{"compound": "NiAs-type NiS", "method": "HSEsol", "spin moment of Ni [μB]": 1.41, "measured": "ordered moment = 1.5 μB (B8 (NiAs type), for Ni, at 0 K)"}
{"compound": "Nb2SnC MAX phase", "space_group": "P63/mmc", "method": "HSE06+D3", "lattice constant a [Å]": 3.195, "lattice constant c [Å]": 13.566, "measured": "a = 3.245, c = 13.77 Å (hexagonal H-phase (Cr2AlC type, MAX phase), ceramic, powder X-ray diffraction)"}
{"compound": "hexagonal WC", "space_group": "P-6m2, No. 187", "method": "vdW-DF-cx", "volume [Å³/atom]": 10.4, "measured": "volume = 10.38 Å³/atom (300 K, diffraction)"}
{"compound": "α-Zn3P2", "space_group": "P42/nmc, No. 137", "method": "HSE06+D3", "lattice constant a [Å]": 7.966, "lattice constant c [Å]": 11.218, "measured": "a = 8.113, c = 11.473 Å (tetragonal)"}
{"compound": "RbY(TeO3)2", "space_group": "Pnma", "system": "on the r2SCAN structure", "method": "G0W0 from PBE", "calculated band gap [eV]": 5.13}
{"compound": "L10 NbIr", "method": "r2SCAN+D3", "volume [Å³/atom]": 15.6, "measured": "volume = 15.67 Å³/atom (diffraction)"}
{"compound": "sillenite-type Bi12TiO20", "method": "DFT (r2SCAN)", "calculated band gap [eV]": 2.85, "measured": "optical gap = 2.9 eV (sillenite, approximate absorption edge)"}
{"compound": "HoRh", "space_group": "Pm-3m, No. 221", "method": "revTPSS", "lattice constant a [Å]": 3.364, "measured": "a = 3.377 Å (CsCl type, 298 K)"}
{"compound": "Ba5Ta4O15", "space_group": "P-3m1, No. 164", "system": "structure relaxed at the r²SCAN level", "method": "r2SCAN with independent particles and HSE06's gap, where absorption reaches 1 per μm", "calculated optical gap [eV]": 4.98, "measured": "band gap = 3.9 eV (layered perovskite type, powder)"}
{"compound": "alpha-MoO3", "method": "PBE+U", "remark": "it relaxed far from the starting structure", "highest phonon at Γ with LO-TO splitting [cm⁻¹]": 1025}
{"compound": "β-tungsten oxide (W10O29)", "method": "DFT (r2SCAN)", "spin moment of W [μB]": 0.00}
{"compound": "β-Ga2O3", "space_group": "C2/m", "method": "hybrid DFT (HSE06)", "isotropic shear modulus [GPa]": 79.7, "isotropic Young's modulus [GPa]": 209, "isotropic Poisson's ratio": 0.308, "elastic constant C11 [GPa]": 245, "elastic constant C12 [GPa]": 126, "elastic constant C13 [GPa]": 134, "measured": "shear modulus = 88 GPa (β, single crystal), Young's modulus = 209.3 GPa (single crystal, resonant ultrasound spectroscopy), Poisson's ratio = 0.295 (β, Voigt average from measured single-crystal stiffnesses)"}
{"compound": "orthorhombic LiGaSe2", "method": "vdW-DF2", "volume [Å³/atom]": 25.5, "measured": "volume = 22.98 Å³/atom (diffraction)"}
{"compound": "Sr2(VO)3(SeO3)5", "space_group": "Pnma, No. 62", "method": "HSEsol", "lattice constant a [Å]": 16.632, "lattice constant b [Å]": 10.562, "lattice constant c [Å]": 8.986, "measured": "a = 16.921, b = 10.644, c = 9.059 Å (293 K, diffraction, on the paper's own axes)"}
{"compound": "spinel ZnCr2S4", "method": "DFT (r2SCAN)", "bulk modulus [GPa]": 96, "measured": "bulk modulus = 96 GPa (300 K, synchrotron powder XRD in a diamond anvil cell with helium)"}
{"compound": "AuTeI", "space_group": "P21/c, No. 14", "method": "vdW-DF3-opt2", "volume [Å³/atom]": 32.3, "measured": "volume = 32.36 Å³/atom (diffraction)"}